DFT results

PBEsol gives a (112̄0)-oriented Sc₃GeS₂ surface in P3̄m1 (thickness t = 5.6 Å) an average DOS within approximately ±0.2 eV of the Fermi level of 0.781 states/eV per atom. PBEsol gives a (100)-oriented Ta₅Mo surface in C2/m (thickness t = 14.7 Å) an average DOS within approximately ±0.2 eV of the Fermi level of 0.901 states/eV per atom. PBEsol gives the neutral point defect V_{Al} in HfPd₆Al in P4/mmm (32-atom cell, μ_i = μ_i(pure element)) a formation energy of 4.12 eV. PBEsol predicts that the point defect Fe_{Pb} (site 2 of 2) in trilead tetraoxide in Pbam (1/12 substitution) (remark: doubtful: it relaxed to a cell whose proportions differ from the given one's by over 8%) has a total spin magnetic moment of the cell of 4.116 Bohr magnetons and a largest local magnetic moment (spin contribution) of 3.212 Bohr magnetons. WC gives the (11-20) surface of Sr2Ca4La in P3m1 (7.8 Å film) a workfunction of 1.30 eV. r2SCAN predicts that a (112̄0)-oriented Ga₃BN₂P₂ surface in P3m1 (thickness t = 5.0 Å) has a mean nearest-neighbour (NN) spacing of 1.847 angstrom, a distance between the top and bottom atomic planes of the slab of 4.391 angstrom and a shortest nearest-neighbor distance of 1.400 angstrom. DD-PBE0 gives the neutral point defect V_{Ga} in TiGaF₅ in C2/c (28-atom supercell) a calculated HOMO-LUMO gap of 3.420 eV, a total spin magnetic moment of the cell of 1 Bohr magnetons and a largest local magnetic moment (spin contribution) of 0.235 Bohr magnetons. vdW-DF-cx predicts that A15 Mo₃Ge has an average DOS within approximately ±0.4 eV of the Fermi level of 0.496 states/eV per atom. r2SCAN predicts that ordered CuGaTe₀.₅S₁.₅ in C2 has a median of the energy distribution of optical transitions of 4.862 eV and a ΔH_mix relative to CuGaTe₂ (I4̄2d) and CuGaS₂ (I4̄2d) of 41.77 meV/atom. r2SCAN predicts that the point defect Ge_{Al} in Ir₃RhAl₄ in I4/mmm (1/16 substitution) has a substitution energy E_sub of 2.59 eV. r2SCAN predicts that La₂Ni₃IrGe₄ in Cmm2 has an average DOS within approximately ±0.4 eV of the Fermi level of 0.637 states/eV per atom. OFR2 gives ordered ZnS₀.₄Se₀.₆ in Cm a calculated largest E_g near the Fermi energy of 1.656 eV and a calculated HOMO-LUMO gap of 1.656 eV. As measured, ZnS0.4Se0.6 (alloy, F-43m) has a band gap of 2.83 eV (film, optical transmittance). HSE06 gives Ca substituting for Na in NaBaAgSnSe4 in I-4 (1 in 4) (remark: doubtful: a missing or small moment may come from starting with too little spin, or none) a calculated largest E_g near the Fermi energy of 1.609 eV and a calculated HOMO-LUMO gap of 0.000 eV. r2SCAN predicts that the point defect Cl_{O} in Ba₂Mn₂As₂O in C2/m (1/4 substitution) has a length of lattice vector a of 12.23 angstrom, a lattice parameter b of 4.236 angstrom, a length of lattice vector c of 7.585 angstrom, an average bond length at the dopant site (2 nearest neighbors) of 2.488 angstrom and a lattice volume change on a per-atom basis of 3.118 %. r2SCAN+D4+SOC gives the point defect In_{Hg} in KHgC₂N₂I in Cmcm (1/6 substitution) (remark: doubtful: it includes the strain energy of another functional's geometry) a substitution energy E_sub of 0.89 eV. r2SCAN gives a (101)-oriented Nb₂Rh surface in I4/mcm (thickness t = 10.0 Å) a workfunction of 4.25 eV. SevenNet-l3i5+D3(BJ) (machine-learned potential) predicts that the point defect As_{C} in silver tetracyanoborate in P4̄3m (1/16 substitution) has a substitution energy E_sub of 3.25 eV. HSE06 gives a neutral Cd vacancy (site 4 of 4) in Cd4HgZnS6 in P3m1 (36-atom cell) (remark: doubtful) a total spin magnetic moment of the cell of 0.500 Bohr magnetons and a largest local magnetic moment (spin contribution) of 0.095 Bohr magnetons. WC predicts that the point defect Ge_{B} in InAl₂BP₄ in Amm2 (1/4 substitution) (remark: doubtful: it includes the strain energy of another functional's geometry) has a substitution energy E_sub of -0.93 eV. r2SCAN gives a (110)-oriented TiNbWAl surface in P4mm (thickness t = 4.6 Å) a mean nearest-neighbour (NN) spacing of 2.642 angstrom, a distance between the top and bottom atomic planes of the slab of 2.693 angstrom and a shortest nearest-neighbor distance of 2.574 angstrom. r2SCAN+SOC gives a (110)-oriented TaNb₂W₃ surface in P4/mmm (thickness t = 9.1 Å) a calculated electronic band gap of 0.00 eV. HSE06 predicts that a neutral Sc vacancy (next to 5 Cl and 1 Ni) in Sc7NiCl12 in R-3 (40-atom cell, from the pure elements) (remark: doubtful: it includes the strain energy of another functional's geometry) has a formation energy of 2.09 eV. PBEsol gives the neutral point defect Cuᵢ in Ag₃Cu in P4/nmm (copper-rich, 32 atoms/cell) a formation energy of 2.57 eV. r2SCAN gives the (100) surface of CoTi2S4 in C2/m (16.4 Å film) a net magnetization of 0.34 μ_B/atom.